Simulation summary

| Crystal | Space group | Case | Functional | Remark | Result | expt. |
|---|---|---|---|---|---|---|
| In2Al3As4Sb (11-20) surface | R3m | 6.3 Å thick layer | GGA-PBEsol | - | E_vac − E_VBM 5.15 eV | - |
| ilmenite-type MgGeO3 | R-3 | neutral O vacancy, 40-atom cell, from the pure elements | MACE-MPA-0 (machine-learned potential) | - | defect formation energy 5.15 eV | - |
| Zn2STe | P3m1 | (11-20) surface, 4.0 Å film | HSE03 | - | E_vac − E_VBM 6.34 eV | - |
| TaMo3N4 | - | (10-10) thin film, ca. 7 Å thick | GGA-PBE | - | near-Fermi-level density of states (DOS, window half-width ≈ 0.2 eV) 0.561 states/eV per atom | - |
| B2 AgCd (110) surface | - | 11.7 Å thick layer | WC | - | theoretical band-gap energy 0.00 eV | bulk AgCd (Pm-3m): band gap = 0 eV (metallic, no gap) |
| BiSbTe3 | R3m | 2D form, 1 layer thick | PBE+D3(BJ) | - | E_f -0.08 eV atom⁻¹ | - |
| AuLiGa | F-43m | (110) surface, 6.4 Å film | GGA-PBEsol | doubtful | near-Fermi-level density of states (DOS, window half-width ≈ 0.2 eV) 0.365 states/eV per atom | - |
| MnPS3 | C2/m | Ge(Mn) center, site fraction 1/6 | rev-vdW-DF2 | - | theoretical widest DOS gap near the Fermi level EF 0.833 eV; theoretical energy separation between the highest filled and lowest empty states 0.833 eV | undoped MnPS3 (monoclinic, C2/m): optical gap = 3.0 eV |
| CdHgS2 | P-4m2 | - | LDA | doubtful: it includes the strain energy of another functional's geometry | formation energy referenced to the F-43m phases of HgS and CdS 3.948 meV atom⁻¹ | - |
| YNbO4 (100) surface | P2_1 | 5.2 Å thick layer | PBE0@PBE | - | theoretical direct band gap 5.391 eV | bulk YNbO4 (monoclinic fergusonite, C2/c): band gap = 4.56 eV (powder, 300 K, diffuse reflectance) |
| ZnCdO2 | P-4m2 | - | GGA-PBEsol | - | lattice parameter a 3.364 angstrom; c lattice constant 4.909 angstrom | - |
| 2H-ScCuO2 (11-20) surface | P6_3/mmc | 8.0 Å thick layer | GGA-PBE | - | E_vac − E_VBM 4.13 eV | - |